LuZr₂N₃ [No. 164] was studied in DFT (r2SCAN), where its atomic volume equals 12 Å^3/atom.
Within r2SCAN+D4, Bi₂SeS₂ [No. 166] is found to have an atomic volume of 27 Å^3/atom.
Within hybrid DFT (HSE06), RbLi₆NbO₆ [No. 166] is found to have an atomic volume of 10 Å^3/atom.
Within DFT (r2SCAN), GdNi₃ [No. 166] is found to have an atomic volume of 14 Å^3/atom. When it is measured, the volume is 14.70 Å³/atom (diffraction).
P2H [C2/m] was studied in optB88-vdW, where its atomic volume equals 17 Å^3/atom.
Within r2SCANh, Cu₂In₂Se₃S [No. 5] is found to have an atomic volume of 24 Å^3/atom.
Y₂CuGaGe₂ [No. 44] was studied in DFT (r2SCAN), where its atomic volume equals 20 Å^3/atom.
Ba₂OTe [No. 129] was studied in DFT (r2SCAN), where its atomic volume equals 37 Å^3/atom. Experiment gives Ba2OTe (P4/nmm) a volume of 31.49 Å³/atom (200 K, diffraction).